Computed values

DFT-LDA predicts that BaSrSn [F-43m] (remark: without LO-TO splitting) has a highest zone-center phonon of 102 cm-1.

HSE predicts that rhombohedral Sr2MgAl [R3m, No. 160] (remark: without LO-TO splitting) has a highest zone-center phonon of 283 cm-1.

optB88-vdW gives triclinic Sn2S3Se [P-1, No. 2] (remark: doubtful: it includes the strain energy of another functional's geometry) a formation energy of -0.48 eV/atom.

r²SCAN predicts that α-silver gallium oxide [R-3m, No. 166] (-3% uniaxial strain along [0001], other dimensions held) has a calculated smallest direct gap of 2.701 eV. Measurements on unstrained AgGaO2 (β, Pna21) find a band gap of 2.1 eV.

DFT-LDA gives orthorhombic In4AuSbAs4 [Imm2, No. 44] a density of states within about 0.4 eV of the Fermi level of 0.387 states/eV per atom.

BEEF-vdW predicts that monoclinic CsTlCu2Br2Cl2 [C2, No. 5] has a hole mass (harmonic mean over directions) of 2.650 m_e.

SevenNet-0 (machine-learned potential) gives tetragonal Zr2CuZn [P4/mmm, No. 123] (remark: doubtful: it relaxed to a cell whose proportions differ from the given one's by over 8%) a shear modulus (Hill average) of 18.65 GPa, a Young's modulus (Hill average) of 53.05 GPa, an elastic constant C11 of 117.2 GPa, an elastic constant C12 of 108.6 GPa, an elastic constant C13 of 111.8 GPa and an elastic constant C33 of 131.2 GPa.

vdW-DF-cx gives tetragonal SrLaS2F [P4/nmm, No. 129] (remark: doubtful: the gap is so narrow that the bands may be inverted) a hole mass (harmonic mean over directions) of 1.188 m_e.

RS-DDH predicts that rhombohedral gallium(III) sulfide [R-3, No. 148] has a calculated smallest direct gap of 1.531 eV. As measured, Ga2S3 (Cc) has a band gap of 2.8 eV.

PET-MAD-S 1.6 (machine-learned potential) predicts that tetragonal ScGeTe [P4/nmm, No. 129] has an elastic constant C44 of 45.03 GPa, a Poisson's ratio (Hill average) of 0.228, a longitudinal speed of sound in a polycrystal of 4.526 km/s, a transverse speed of sound in a polycrystal of 2.687 km/s and an elastic Debye temperature of 315.1 K.

r2SCAN+SOC gives cubic tantalum [Im-3m, No. 229] a density of states within about 0.4 eV of the Fermi level of 1.318 states/eV per atom, a Drude plasma energy (mean over directions) of 8.712 eV and a resistivity times mean free path, ρλ (mean over directions) of 4.346 10⁻¹⁶ Ω m². Experiment gives it a plasma energy of 7.2 eV (295 K, Drude fit).

r²SCAN predicts that ZrVC [Cmmm] has a density of 6.136 g/cm³, a mean distance to the nearest neighbour of 2.118 Å, a lattice constant a of 6.672 Å, a lattice constant b of 7.876 Å, a lattice constant c of 3.176 Å and a mean distance from the Zr site to its 3 nearest neighbours of 2.288 Å.

HSE predicts that tetragonal KAu2P2 [I4/mmm, No. 139] has a calculated band gap of 0.00 eV.

r2SCAN+rVV10 predicts that C [R-3m] (+1.2% shear strain between [1-100] and [0001]) has a mean distance to the nearest neighbour of 1.418 Å, a shortest distance from C to its first shell of neighbours of 1.418 Å and a longest distance from C to its first shell of neighbours of 1.418 Å.

HSE gives orthorhombic MgLa2 [Cmcm, No. 63] (+1% biaxial strain in the (001) plane) a calculated band gap of 0.00 eV.

WC gives Ag2InGaSe4 [I-4] a formation energy of -0.39 eV/atom.